First-principles data

Q: What does HSE give for BaLa2Nb2O9 (I4/mmm) (+1% uniaxial strain along [100])?
A: The computed band gap is 2.9 eV.

Q: What does GGA-PBEsol give for Ir3Cu5 (P4mm)?
A: The computed band gap is 0.0 eV.

Task: estimate the DFT-LDA result for ordered Al₀.₅Ga₁.₅O₃ (R3, No. 146) (+2% biaxial strain parallel to (0001)).
Answer: computed band gap 3.0 eV
When Al0.5Ga1.5O3 (alloy, monoclinic beta, C2/m) is measured, the band gap is 5.15 eV (film, XPS energy loss onset).

Q: What does DFT-LDA give for Pt2Si (P-62m)?
A: The computed band gap is 0.0 eV.

Task: estimate the r²SCAN+SOC result for Au₄Zn₄Ge (I4/mmm, No. 139) (in the unit cell of Au₄Ag₄Ge).
Answer: computed band gap 0.0 eV

Q: What does HISS give for Zr2FeNi9 (P4/mmm)?
A: The computed band gap is 0.0 eV.

Q: What does HSE give for Li₃SbS₄ (I4/mmm, No. 139) (at 1.5 GPa)?
A: The computed band gap is 0.0 eV.

Q: What does HSE12 give for HgZnSe2 (Cm)?
A: The computed band gap is 1.0 eV.

Q: What does EV93 give for Sc2CuAgO4 (P-6m2)?
A: The computed band gap is 1.9 eV.

Task: estimate the r²SCAN+D4 result for SbS (P3̄m1, No. 164) (-0.5% biaxial strain parallel to (0001)).
Answer: computed band gap 0.0 eV

Task: estimate the r²SCAN result for tetragonal Mo2B (I4/mcm) (+3% biaxial strain in the (100) plane).
Answer: computed band gap 0.0 eV
In experiments on unstrained Mo2B (I4/mcm), the band gap is 0 eV (a metal, no gap).

Q: What does HSE06+D3 give for COSe (R3m, No. 160) (+4.5% biaxial (101̄0) strain at constant perpendicular cell length)?
A: The computed band gap is 5.4 eV.

Q: What does M08-HX give for Na₂SiSe₃ (Cmc2₁, No. 36) (+1% biaxial (001) strain at constant perpendicular cell length)?
A: The computed band gap is 5.0 eV.

Task: estimate the GGA-PBEsol result for Hf5Ir (C2/m) (on the lattice of Ta5Ir).
Answer: computed band gap 0.0 eV

Q: What does HSEsol give for ordered MgSi₀.₂₅Ge₀.₇₅P₀.₅As₁.₅ (P1, No. 1)?
A: The computed band gap is 1.8 eV.

Task: estimate the r²SCAN result for Co2IrAl4 (R-3m) (on the lattice of Co2NiAl4).
Answer: computed band gap 0.0 eV

Q: What does evGW@r²SCAN give for Li₂HgSiSSe₃ (Cm, No. 8)?
A: The computed band gap is 3.0 eV.

Task: estimate the MN15-L result for Ge3Si4C3 (Cm) (at 4 GPa).
Answer: computed band gap 0.0 eV

Task: estimate the HSE result for CdMg₅Te₆ (P3m1, No. 156).
Answer: computed band gap 2.6 eV

Q: What does evGW@r²SCAN give for Ge₂Sn₃ZnO₆ (P4mm, No. 99) (at 0.5 GPa)?
A: The computed band gap is 1.3 eV.

Task: estimate the RS-DDH result for C₁₆H₁₁BrO (P1, No. 1).
Answer: computed band gap 4.1 eV

Task: estimate the HSE06@PBE result for a sheet of BiOBr (on the lattice of BiOCl).
Answer: computed band gap 3.5 eV

Q: What does M11-L give for HfZr3P4 (P-6m2)?
A: The computed band gap is 0.0 eV.

Q: What does HSE give for UPTe (I4/mmm, No. 139)?
A: The computed band gap is 0.0 eV.

Q: What does HSE give for γ-Cu₃Sn (at 16 GPa)?
A: The computed band gap is 0.0 eV.
Experimentally, Cu3Sn (phase not stated) at ambient pressure has a band gap of 0 eV (a metal, no gap).

Q: What does BEEF-vdW give for Hg5Cd2Te7 (R-3m)?
A: The computed band gap is 0.0 eV.

Task: estimate the GGA-PBEsol result for Zn₉Se₈ (Fm3̄m, No. 225).
Answer: computed band gap 0.0 eV

Task: estimate the LDA (VWN) result for MoSeTe (P3m1, No. 156).
Answer: computed band gap 0.0 eV

Task: estimate the HSE result for Pb5MgSeTe5 (P3m1).
Answer: computed band gap 1.0 eV

Q: What does PBEsol+D3(BJ) give for Ba₃ZnSe₄ (R3̄c, No. 167)?
A: The computed band gap is 1.6 eV.

Task: estimate the SOGGA result for MgAgCd₂Te₄ (Ama2, No. 40) (in the unit cell of MgAgZn₂Te₄).
Answer: computed band gap 0.0 eV

Q: What does evGW0@r²SCAN give for SrCF (C2/m, No. 12) (-3% biaxial strain parallel to (001))?
A: The computed band gap is 6.8 eV.